Simulation summary

| Compound | Space group | System | Theory | Result | experiment |
|---|---|---|---|---|---|
| SrMgAg2Si2 | P-3m1 | - | PET-OMAD-S (machine-learned potential) | elastic constant C44 28.60 GPa; Poisson's ratio (Hill average) 0.281; longitudinal speed of sound in a polycrystal 4.519 km/s; transverse speed of sound in a polycrystal 2.495 km/s; elastic Debye temperature 304.3 K | - |
| Au3As | Pm-3m | - | HSE06 | volume 30 Å³ per atom | - |
| GaN | P4_2/mnm | at 4 GPa | r2SCAN | volume 12 Å³ per atom | GaN (P63mc) at ambient pressure: volume = 11.52 Å³/atom (diffraction) |
| Cd3ZnSe4 | R3m | at 4 GPa | HSE06 | change in volume -6.408 % | - |
| Cd3STe2 | Imm2 | - | PET-OMAD-S+D3(BJ) (machine-learned potential) | lowest optical phonon at the zone centre (negative if imaginary) 29.20 cm⁻¹ | - |
| davemaoite (CaSiO3) | Pm-3m | -1% uniaxial strain along [001] | r2SCAN | energy relative to the unstrained cell 0.846 meV/atom; uniaxial stress, positive in tension -3.010 GPa | - |
| NiPt2Te6 | R-3 | - | PET-OMAD-S (machine-learned potential) | transverse speed of sound in a polycrystal 1.776 km/s; elastic Debye temperature 206.4 K | - |
| Ba2ZnSi | R3m | - | LDA | volume 33 Å³ per atom | - |
| BeHgS2 | P-4m2 | -0.75% uniaxial strain along [001] | r2SCAN | mean transverse strain 0.305 % | - |
| Ba2SiGeO6 | P2_1 | - | r2SCAN | hole mass (harmonic mean over directions) 4.790 m_e; highest zone-centre vibration of the computed cell 1004 cm⁻¹; energy of mixing from BaSiO3 and BaGeO3 in the P212121 structure 3.534 meV/atom | - |
| V6ZnSb | Pm-3 | - | HSE06 | calculated band gap 0.0 eV | - |
| AgCu2Sn | I-4m2 | - | PET-OMat-S (machine-learned potential) | formation energy 0.1 eV per atom | - |